DFT results

Formula, Symmetry, Method, Volume per atom [Å³ per atom], experiment
Ni(IO3)2·2H2O, Pbca, r2SCAN+rVV10, 11.8, volume = 12.27 Å³/atom (diffraction)
NiScIO6, P-31c, r2SCAN, 11.3, -
AlGaPdNi, F-43m, r2SCAN, 13.2, -
CoKCs2Cl6, Immm, r2SCAN+U+rVV10, 29.7, -
Tl10ZnK8, P4/nnc, r2SCAN, 38.9, "volume = 38.84 Å³/atom (296 K, diffraction)"
LaAg5Al7, Imm2, r2SCAN, 17.9, -
La3SbAs2, Immm, r2SCAN+rVV10, 31.2, -
HgCuCsCl4, P21/m, r2SCAN+rVV10, 26.4, -
TaUCe2N6, P21/c, r2SCAN, 13.7, -
CuCo, P-3m1, r2SCAN, 11.1, -
SnZnPd6Ba2, C2/m, r2SCAN, 22.8, -
Sc3BrCl7, Cm, r2SCAN+rVV10, 25.2, -
CdPbOF2, Cmcm, r2SCAN+rVV10, 15.4, -
C10H10Cl4OTi2, P21/c, r2SCAN+rVV10, 13.1, -
GaBiTeO6, P312, r2SCAN, 12.8, -
CdGdFrTe3, Cmcm, r2SCAN+rVV10, 38.1, -